Computed values

Li2BiSbO6 (R3) by rSCAN → volume 12 Å^3/atom
SrPtAs (P6_3/mmc), (11-20) face, 6.3 Å slab by DFT (LDA) → calculated band gap 0.0 eV [experimental value: bulk SrPtAs (P63/mmc): band gap = 0 eV (a metal, no gap)]
CsKTe3 (Cmc21) by DFT-PBE → E_f -0.7 eV per atom
zinc-blende GeC (F-43m), B substituting for C, 1 in 16 by PBE+D3 → calculated maximum gap around the Fermi energy 1.428 eV, calculated energy gap between occupied and unoccupied states 0.000 eV
SrCaSbI (P4/mmm), (1 1 0) face, 13.2 Å slab by DFT-PBEsol → conduction band minimum below the vacuum level 3.2 eV
2H-Si0.5Ge0.5, (11-20) face, 5.9 Å thick hydrogen-passivated film by MS2 → conduction band minimum below the vacuum level 2.7 eV
MoN (P31c), C substituting for N (site 2 of 2), 1 in 16 by DFT-r2SCAN → D(E) averaged from about 0.4 eV below to about 0.4 eV above EF 0.384 states/eV per atom
CsLiTeO4 (I-4), (1 0 0) face, 6.0 Å slab by HSE06@PBE → conduction band minimum below the vacuum level 2.7 eV
ordered TiSi0.5Ge0.5 (C2/m) by PET-MAD-S 1.6 (machine-learned potential) → lowest optical phonon frequency at Γ (imaginary shown as negative) 61.69 cm⁻¹
B2 AlRu, (1 1 0) face, 10.5 Å slab by DFT-PBE → work function Φ 4.6 eV
IrRh5, (100) film, about 13 Å thick ({111} on the underlying cubic axes), with Pt for the outermost Rh by DFT (LDA) (remark: doubtful) → D(E) averaged from about 0.2 eV below to about 0.2 eV above EF 1.427 states/eV per atom
AuCu3 (R-3m), (11-20) face, 4.0 Å slab by DFT-PBEsol → surface energy γ 1.5 J/m²